Computed values

Ti2S3Se (space group P3m1) (in the Mo2S3Se lattice) was studied in LDA, where its density of states within about 0.2 eV of the Fermi level equals 0.410 states/eV per atom.

Within PBE, silver gold chloride (Ag2AuCl3) (space group P-3m1) (remark: doubtful) is found to have a density of states within about 0.2 eV of the Fermi level of 0.029 states/eV per atom.

silver copper sulfide (space group P4/nmm) was studied in PBEsol (remark: doubtful), where its density of states within about 0.2 eV of the Fermi level equals 0.086 states/eV per atom.

Ge2Ga2Te5 (space group P-3m1) (biaxial ε∥ = -2.4%, (0001) plane) was studied in r²SCAN+rVV10 (remark: doubtful: the k-mesh, or the interpolation on it, may be too coarse), where its density of states within about 0.2 eV of the Fermi level equals 0.379 states/eV per atom.

Within r2SCAN, hcp magnesium (space group P63/mmc) is found to have a density of states within about 0.2 eV of the Fermi level of 0.386 states/eV per atom and a melting point of 1043 K. When it is measured, the melting point is 650 °C, or 923 K (>99% pure).

FeB3N4 (space group P-6m2) (under 1.5 GPa pressure) was studied in vdW-DF-cx, where its density of states within about 0.2 eV of the Fermi level equals 0.154 states/eV per atom.

intermetallic Zr4PtZn (space group C2/m) (+2% biaxial strain parallel to (001), zero out-of-plane strain) was studied in PBEsol, where its density of states within about 0.2 eV of the Fermi level equals 0.740 states/eV per atom, its energy relative to the unstrained cell equals 13.74 meV/atom and its mean in-plane stress, positive in tension equals 5.403 GPa.

rock-salt ZrN (space group Fm-3m) was studied in PBEsol, where its density of states within about 0.2 eV of the Fermi level equals 0.337 states/eV per atom and its mean Fermi velocity equals 10.10 10⁵ m/s.

tellurium (space group Pm-3m) (uniaxial strain ε = -2% along [110]) was studied in PBEsol, where its density of states within about 0.2 eV of the Fermi level equals 0.568 states/eV per atom, its mean Fermi velocity equals 15.52 10⁵ m/s and its uniaxial stress, positive in tension equals -0.311 GPa.

Within PBEsol, intermetallic NbAl (space group P-6m2) is found to have a density of states within about 0.2 eV of the Fermi level of 0.693 states/eV per atom and a mean Fermi velocity of 4.768 10⁵ m/s.

Within PBEsol, palladium nickel germanide (PdNi3Ge4) (space group Pm) (uniaxial strain ε = -3% along [100]) is found to have a density of states within about 0.2 eV of the Fermi level of 0.331 states/eV per atom, an energy relative to the unstrained cell of 6.209 meV/atom and a uniaxial stress, positive in tension of -4.314 GPa.

ScVBr6 (space group P-31m) (+1% uniaxial strain along [1-100]) was studied in optB88-vdW, where its density of states within about 0.2 eV of the Fermi level equals 0.737 states/eV per atom, its spin polarisation near the Fermi level equals 100 % and its largest spin moment on one atom equals 1.900 μB.

hafnium titanium niobium nitride (HfTi2NbN4) (space group P2/m) (shear strain of +0.75% between the [100] and [010] directions) was studied in PBE, where its density of states within about 0.2 eV of the Fermi level equals 0.436 states/eV per atom, its energy relative to the unstrained cell equals 0.297 meV/atom and its shear stress equals 1.233 GPa.

tin lead germanide (SnPb3Ge4) (space group P-43m) was studied in r2SCAN, where its density of states within about 0.2 eV of the Fermi level equals 0.108 states/eV per atom.

Within WC, antiperovskite tetracobalt nitride is found to have a density of states within about 0.2 eV of the Fermi level of 1.329 states/eV per atom, a spin polarisation near the Fermi level of -77.00 % and a largest spin moment on one atom of 1.874 μB. When Co4N (Pm-3m) is measured, the ordered moment is 1.43 μB (film, for Co, 300 K, XMCD).

ReSSe (space group R3m) was studied in LDA, where its density of states within about 0.2 eV of the Fermi level equals 0.653 states/eV per atom and its mean Fermi velocity equals 3.671 10⁵ m/s.